First-principles data

Within r2SCAN meta-GGA, Sr2HfO4 in Pbam is found to have a theoretical band gap of 4.0 eV.

In experiments on MgZn2 (P63/mmc), the volume is 16.23 Å³/atom (diffraction). η-MgZn2 in P63/mmc was studied in r2SCAN+rVV10, where its volume equals 16 Å³ per atom.

the Be1 Cd3 Se4(331) surface in P-43m was studied in r2SCAN+rVV10, where its surface energy equals 0.6 J/m².

Within Boltzmann transport at a constant relaxation time (r2SCAN's bands fitted to HSE06's, with spin-orbit coupling), chalcopyrite silver gallium selenide (temperature: 900, bands: hse06, doping: 19) is found to have a Seebeck coefficient with 10¹⁹ holes per cm³ at 900 K from the bands alone of 484 μV/K, a conductivity mass with 10¹⁹ holes per cm³ at 900 K of 1.00 mₑ, a complexity factor with 10¹⁹ holes per cm³ at 900 K of 1.7, a peak power factor with holes at 900 K for 10 fs of 41.8 μW/(cm K²), a peak power factor with holes at 900 K for 10 fs along the best axis of 42.8 μW/(cm K²) and a ratio of the best axis's peak power factor with holes at 900 K to the worst axis's at that doping of 1.1.

CaYO(BO3) in Pnma was studied in Boltzmann equation in r2SCAN, where its share of the lattice thermal conductivity that is tunnelling between modes at 300 K by the Boltzmann equation in r2SCAN equals 8.01 %, its ratio of the best direction's lattice thermal conductivity to the worst's at 300 K by the Boltzmann equation in r2SCAN equals 1.92, its lattice thermal conductivity in its worst direction at 300 K by the Boltzmann equation in r2SCAN equals 3.86 W/(m K), its mean width of the phonons, as a share of their frequency, at 300 K by the Boltzmann equation in r2SCAN equals 1.59 % and its mean lattice thermal conductivity in r2SCAN at 300 K equals 5.17 W/(m K).

As measured, the (111) surface of Mo (Im-3m) has a work function of 4.36 eV (bcc, single crystal, (111) face). the molybdenum(111) surface was studied in r2SCAN meta-GGA, where its work function equals 4.0 eV.

Cd1 Cu2 S2 Si1 Te2 in C2 was studied in r2SCAN meta-GGA, where its volume equals 23 Å³ per atom.

Cu1 Ga1 La1 O5 Sr1 in Cc was studied in Meep, on r2SCAN with the gap of HSE06, where its wire-grid extinction ratio at 248 nm equals 5.0 dB and its wire-grid transmittance at 248 nm equals 68 %.

Mo2 O9 Zn3 in P21/m was studied in HSEsol, where its formation energy equals -1.8 eV per atom.

Within r2SCAN meta-GGA, Fe1 Ga2 Se4 in P-42m is found to have a magnetic moment of 0.0 μB per atom.

Within r2SCAN meta-GGA, Al5 Cu1 Zr2 in Pbam is found to have a density of 4.77 g/cm³, an energy above competing phases of 1 meV/atom, a cohesive energy of 4.68 eV/atom and a states at Fermi level of 0.26 per eV per atom.

In1 Rb1 in P4/nmm was studied in r2SCAN+rVV10, where its volume equals 45 Å³ per atom.